Computed values

Within DFT (r2SCAN), orthorhombic Na3Sr2TaO6 (space group Fddd, no. 70) is found to have a calculated direct gap Eg^dir of 4.40 eV.
MoSe2 (space group R3m) was studied in HSE06+D3, where its calculated direct gap Eg^dir equals 2.11 eV, its calculated Eg (with SOC) equals 1.11 eV, its density equals 7.47 g/cc and its energy relative to competing phases equals -239 meV atom⁻¹. Experimentally, MoSe2 (2H, P63/mmc) has a smallest direct gap of 1.69 eV (single crystal, 77 K, A exciton series limit, E perpendicular to c, exciton absorption series). Experimentally, MoSe2 (R3m) has an optical gap of 1.54 eV (nanostructure, 1 layer, photoluminescence). Experimentally, MoSe2 (hexagonal, P63/mmc) has a density of 6.9 g/cm³ (298 K).
Within hybrid DFT (HSE06), monoclinic ordered Na0.5Li0.5ScHf2S6 (space group C2/m, no. 12) is found to have a calculated direct gap Eg^dir of 2.79 eV and a calculated Eg (with SOC) of 2.19 eV.
AlB3O6 (space group P63/mmc) was studied in hybrid DFT (HSE06), where its calculated direct gap Eg^dir equals 7.06 eV.
triclinic Lu8O11 (space group P-1, no. 2) was studied in hybrid DFT (HSE06), where its calculated direct gap Eg^dir equals 1.29 eV.
Within hybrid DFT (HSE06), NbSbO5 (space group Cc) is found to have a calculated direct gap Eg^dir of 4.15 eV, a density of 5.95 g/cc and an energy relative to competing phases of 10 meV atom⁻¹.
Within hybrid DFT (HSE06), monoclinic Ge2Nb2O7 (space group P21, no. 4) is found to have a calculated direct gap Eg^dir of 2.72 eV.
monoclinic Y5AgSe8 (space group C2/m, no. 12) was studied in hybrid DFT (HSE06), where its calculated direct gap Eg^dir equals 1.75 eV and its calculated Eg (with SOC) equals 1.63 eV.
half-Heusler TiPtSn (space group F-43m, no. 216) was studied in hybrid DFT (HSE06), where its calculated direct gap Eg^dir equals 2.18 eV and its calculated Eg (with SOC) equals 1.25 eV.
cubic LiIn5Se4S4 (space group F-43m, no. 216) was studied in r2SCANh, where its calculated direct gap Eg^dir equals 1.08 eV, its density equals 5.10 g/cc and its energy relative to competing phases equals 33 meV atom⁻¹.
tetragonal Rb2Mg17Te18 (space group P-4m2, no. 115) was studied in hybrid DFT (HSE06), where its calculated direct gap Eg^dir equals 2.65 eV.
triclinic Mg2HfSn3I14 (space group P1, no. 1) was studied in hybrid DFT (HSE06), where its calculated direct gap Eg^dir equals 2.43 eV, its calculated Eg (with SOC) equals 2.25 eV, its density equals 4.38 g/cc and its energy relative to competing phases equals 26 meV atom⁻¹.
Within hybrid DFT (HSE06), monoclinic GeSi2O6 (space group C2, no. 5) is found to have a calculated direct gap Eg^dir of 6.99 eV, a calculated Eg (with SOC) of 6.79 eV, a density of 3.11 g/cc and an energy relative to competing phases of 18 meV atom⁻¹.
trigonal NiPt2P6 (space group P-3, no. 147) was studied in hybrid DFT (HSE06), where its calculated direct gap Eg^dir equals 0.95 eV and its calculated Eg (with SOC) equals 0.23 eV.
Within hybrid DFT (HSE06), cubic Cu3PaSe4 (space group P-43m, no. 215) is found to have a calculated direct gap Eg^dir of 1.27 eV and a calculated Eg (with SOC) of 1.22 eV.
Within hybrid DFT (HSE06), tetragonal ordered CuIn0.5Al0.5Te2 (space group I-4, no. 82) is found to have a calculated direct gap Eg^dir of 1.56 eV, a calculated Eg (with SOC) of 1.32 eV, a density of 5.56 g/cc and an energy relative to competing phases of 3 meV atom⁻¹.